r²SCAN gives CsCl-type RuSi (uniaxial strain ∥ [001]: -4.5%) (remark: doubtful) a density of states within about 0.2 eV of the Fermi energy of 0.109 states/eV per atom.

PBE+D3(BJ) gives beta-tridymite SiO2 [P6_3/mmc, No. 194] (uniaxial strain ∥ [0001]: +1.6%) a computed electronic band gap of 5.3 eV. Experiment gives unstrained SiO2 (quartz, P3121) a band gap of 9.0 eV (approximate).

MACE-MPA-0 (machine-learned potential) gives Li6O2ClBr [P4/mmm, No. 123] (uniaxial strain ∥ [001]: +3.6%) a mean atomic volume of 13 Å³/atom.

GGA-PBE gives SnGeN2 [Ima2] (+1% biaxial strain in the (001) plane, other dimensions held) a hole eff. mass (directional harmonic avg.) of 0.667 m_e, an E_strain of 1.858 meV/atom and a mean biaxial stress (tension positive) of 2.265 GPa.

HSE gives tetragonal perovskite KNbO3 a computed electronic band gap of 2.7 eV.

GGA-PBEsol predicts that antiperovskite Sc3BIn [Pm-3m, No. 221] has a ΔH_f of -0.4 eV/atom.

rev-vdW-DF2 predicts that 2H-SiC [P63mc] (-0.75% uniaxial strain along [11-20]) has a mean atomic volume of 10 Å³/atom. Experimentally, unstrained SiC (P63mc) has a volume of 10.34 Å³/atom (diffraction).

PET-MAD-S 1.6 (machine-learned potential) gives GeHf2C2Sn [P3m1, No. 156] a softest optical mode frequency at q = 0 (negative if unstable) of 49.18 cm^-1.